Calculated properties

Task: estimate the DFT-r2SCAN result for ThSrBr6 (R-3).
Answer: density 4.363 g/cm³, mean distance to the nearest neighbour 2.876 Å, lattice constant a 7.208 Å, lattice constant c 20.28 Å and mean distance from the Br site to its 2 nearest neighbours 2.957 Å

Task: estimate the DFT-r2SCAN result for tetragonal BaO2 (remark: without LO-TO splitting).
Answer: top optical phonon 911 cm⁻¹
As measured, it has a highest zone-centre phonon of 843 cm⁻¹ (powder, Raman).

Task: estimate the r2SCAN+SOC result for K2AgSbO4 (I-4) (+1% biaxial strain in the (001) plane).
Answer: energy relative to the unstrained cell 0.847 meV/atom and mean in-plane stress, positive in tension 0.763 GPa

Task: estimate the DFT-r2SCAN result for CdY3C (Pm-3m).
Answer: volume 24.0 Å³ per atom

Task: estimate the r2SCAN0 result for RbClF2 (C2/m) (in the unit cell of CsClF2).
Answer: calculated band gap 6.60 eV

Q: What does GFN1-xTB (tight binding) give for SnSi3 (R-3m) (remark: without LO-TO splitting)?
A: The top optical phonon is 469 cm⁻¹.

Q: What does r2SCAN+rVV10 give for Sn3Ge2Si7 (Cm) (remark: doubtful: it includes the strain energy of another functional's geometry)?
A: The energy of formation is 0.12 eV per atom.

Task: estimate the DFT-r2SCAN result for Be2SSe (P-4m2) (4.5 GPa).
Answer: change in volume -4.571 %